DFT results

At the DFT-HSE06 level, strontium dioxide (C2/c) shows a calculated band gap of 5.1 eV.

According to DFT-HSE06, Ac1 N3 W1 (P4_1) has a calculated band gap of 1.5 eV.

At the r²SCAN+rVV10 level, Ag1 Cu1 Mg1 Si1 Te4 (Pc) shows a calculated band gap of 1.1 eV.

At the DD-r²SCANH with spin-orbit coupling level, MgIn10Se10S6 (Cm) shows a calculated band gap of 1.1 eV.

At the DFT-r2SCAN level, Hf1 O6 Sr1 Te1 (P312) shows a calculated band gap of 3.5 eV.

At the DFT-HSE06 level, K1 O5 Te1 V1 (P2_1/c) shows a calculated band gap of 4.5 eV.

According to DFT-HSE06, Al1 C29 N1 Si29 (P31m) has a calculated band gap of 2.4 eV.

At the DFT-HSE06 level, Rb2 Sb3 (Fmmm) shows a calculated band gap of 0.3 eV.

At the DFT-HSE06 level, Cs2 Ge1 Te3 (C2/m) shows a calculated band gap of 1.5 eV.

At the DFT-HSE06 level, Ba1 Ca6 O17 P4 (R-3m) shows a calculated band gap of 6.1 eV.

At the r²SCAN+rVV10 level, potassium metaantimonate (Pm-3m) shows a calculated band gap of 0.0 eV.

At the DFT-r2SCAN level, Fe1 Mg3 Pt12 (P4/mmm) shows a calculated band gap of 0.0 eV.

At the DFT-r2SCAN level, C1 Nb2 O7 (P-1) shows a calculated band gap of 3.0 eV.

At the r²SCAN+rVV10 level, Bi12 Mo1 O20 (I23) shows a calculated band gap of 0.3 eV.

At the DFT-r2SCAN level, B4 Cr1 La1 (Pbam) shows a calculated band gap of 0.0 eV.

At the DFT-HSE06 level, N3 Rb1 Ta2 (P-3m1) shows a calculated band gap of 0.0 eV.

At the HSE06+D3 level, Hg3(BF4)2S2 (I-4) shows a calculated band gap of 1.6 eV.

According to DFT-r2SCAN, Ni1 Pt2 Sb2 Sn1 (P6_3/mmc) has a calculated band gap of 0.0 eV.

When MoSeS (Janus 1H monolayer, P3m1) is measured, the optical gap is 1.75 eV (monolayer, 77 K, photoluminescence). At the DFT-HSE06 level, molybdenum sulfoselenide (Cm) shows a calculated band gap of 1.6 eV.

Experimentally, Bi1 Sb3 Te6 (alloy, R-3m) has a band gap of 0.17 eV (FTIR absorption edge). At the DFT-HSE06 level, Bi1 Sb3 Te6 (R3m) shows a calculated band gap of 0.6 eV.

According to HSE06 with spin-orbit coupling, Bi1 Lu1 O2 (R-3m) has a calculated band gap of 0.0 eV.

In experiments on GaTe0.5Se0.5 (alloy, monoclinic, C2/m), the band gap is 1.8 eV (nanostructure, photoluminescence). According to DFT-HSE06, Ga2 Se1 Te1 (R3m) has a calculated band gap of 1.2 eV.

At the DFT-r2SCAN level, Al2 Ni3 Si3 (P4/nmm) shows a calculated band gap of 0.0 eV.

According to DFT-HSE06, Ca1 Mg1 Pb1 Te3 (P3m1) has a calculated band gap of 1.6 eV.